Simulation summary

Crystal	Space group	System	Method	Remark	Result	lab value
AlInSe3	Cc, monoclinic	-	HSEsol	-	average volume per atom 27 Å^3/atom	-
MoWO4	R3m, rhombohedral	-	DFT-r2SCAN	doubtful: it includes the strain energy of another functional's geometry	E_form -2.1 eV per atom	-
InGaAsSb	P3m1, trigonal	+0.75% biaxial strain in the (11-20) plane	DFT-r2SCAN	-	ΔE vs. the undeformed cell 0.998 meV per atom; mean in-plane stress (negative in compression) 0.789 GPa	-
wurtzite CdS	P63mc	+3% uniaxial strain along [0001], other dimensions held	DFT-HSE06	-	theoretical smallest valence-to-conduction band gap at the same k-point 1.853 eV	unstrained CdS (P63mc): band gap = 2.4 eV (295 K)
Zn3MgS4	P-4m2, tetragonal	on the lattice of CdZn3S4	DFT-PBEsol	without LO-TO splitting	ω_max(Γ) 387 cm-1	-
ZnMg2BeS4	P-42m, tetragonal	-	DFT-HSE06	doubtful: it includes the strain energy of another functional's geometry	ΔE_mix vs. P-43m BeZn3S4 and P-43m BeMg3S4 5.675 meV per atom	-
Mo2WV2	R-3m, rhombohedral	-	DFT-r2SCAN	-	c-axis resistivity–mean free path product 9.716 10⁻¹⁶ Ω m²	-
Ba4MgZn3Ge4	I-42m	-	optB88-vdW	-	density of states N(E) averaged over approximately E_F ± 0.4 eV 0.171 states/eV per atom	-
3R-MoSe2	-	+2.4% biaxial strain in the (0001) plane, other dimensions held	HSE06+D3(BJ)	-	theoretical bandgap energy 1.1 eV	MoSe2 (R3m): optical gap = 1.54 eV (nanostructure, 1 layer, photoluminescence)
ZnLiNaSe2	P3m1, trigonal	-	MACE-MPA-0 (machine-learned potential)	-	frequency of the lowest Γ-point optical mode (negative values denote imaginary frequencies) 69.96 cm-1	-
SrSb2SnO6	R3	-	DFT-PBEsol	-	average volume per atom 17 Å^3/atom	-
AgPdRhTi	Pmmm, orthorhombic	on the lattice of ZrRhPdAg	DFT-HSE06	-	frequency of the lowest Γ-point optical mode (negative values denote imaginary frequencies) -105.8 cm-1	-
PdSr2	Fm-3m, cubic	-	DFT-PBEsol	-	modulus of rigidity (Hill average) 11.38 GPa; VRH Young's modulus 30.37 GPa; elastic stiffness constant C11 73.28 GPa; elastic stiffness constant C12 9.11 GPa; elastic stiffness constant C44 4.69 GPa; Poisson's ratio (Voigt–Reuss–Hill average) 0.334	-
ZnTe	F-43m	-	AFQMC	-	K_0 51 GPa	bulk modulus = 51 GPa (cubic ZnS type, mean cation polyhedral modulus, equals crystal's by symmetry)
MgGeO3	P21/m	+3.6% biaxial strain in the (001) plane	HSE06+D3	without LO-TO splitting	ω_max(Γ) 837 cm-1	unstrained MgGeO3 (R-3): highest zone-centre phonon = 722 cm⁻¹ (powder, Raman and infrared spectroscopy)
TiTaCu	P4/nmm	at 3 GPa	DFT-r2SCAN	-	lattice constant a 3.189 angstrom; lattice constant c 8.961 angstrom; ρ_calc 10.65 g cm⁻³; mean nearest-neighbor separation 2.667 angstrom; minimum first-shell distance around Cu 2.579 angstrom; maximum first-shell bond length around copper 2.646 angstrom	-